DFT results

[r²SCAN+rVV10] Ta4S9 (Pmma): weighted surface energy of the Wulff shape = 0.39 J m-2, area fraction of the dominant facet family in the Wulff shape = 53 %, ECS flatness = 2.2, equilibrium crystal shape (ECS) elongation = 1.8, sphericity of the equilibrium crystal shape = 0.74, energy of formation for a particle 5 nanometres in size = -1.027 eV atom⁻¹
[HSE06 hybrid DFT] orthorhombic NaSr4SnSe3S (Pmmn): theoretical Eg = 1.0 eV
[r2SCAN meta-GGA] Li8Hf3TiN8 (P3m1): magnetization M = 0.0 μB/atom
[HSE06 hybrid DFT] Ge3As2Te6 (P63mc): theoretical Eg = 0.4 eV
[r2SCAN meta-GGA] bismutohauchecornite (Bi2Ni9S8): compression modulus = 117 GPa
[r²SCAN+rVV10] Pt2Sb3Te (Pc): magnetization M = 0.0 μB/atom
[r2SCAN meta-GGA] tetragonal MgBeTe2 (I-42d): G = 23 GPa, modulus of elasticity = 60 GPa
[r²SCAN+rVV10] K3VSe4 (Pnma): E_f = -1.3 eV atom⁻¹
[r2SCAN meta-GGA] Li4Ba6Mg2NF17 (Cmmm), (010) surface: E_vac − E_VBM (semilocal DFT) = 3.04 eV, semilocal EA = 0.90 eV
[r2SCAN meta-GGA] orthorhombic Li2CdSiO4 (Pmn2_1): mean atomic volume = 11 Å^3/atom; vs observed: Li2CdSiO4 (Pnma): volume 11.11 Å³/atom (diffraction)
[r²SCAN+rVV10] Tb2NBr3 (C2/m): weighted surface energy of the Wulff shape = 0.23 J m-2, area fraction of the dominant facet family in the Wulff shape = 49 %, ECS flatness = 2.02, equilibrium crystal shape (ECS) elongation = 1.6, sphericity of the equilibrium crystal shape = 0.77, energy of formation for a particle 5 nanometres in size = -2.083 eV atom⁻¹
[HSE06 hybrid DFT] rutile SnO2 (P42/mnm): magnetization M = 0.0 μB/atom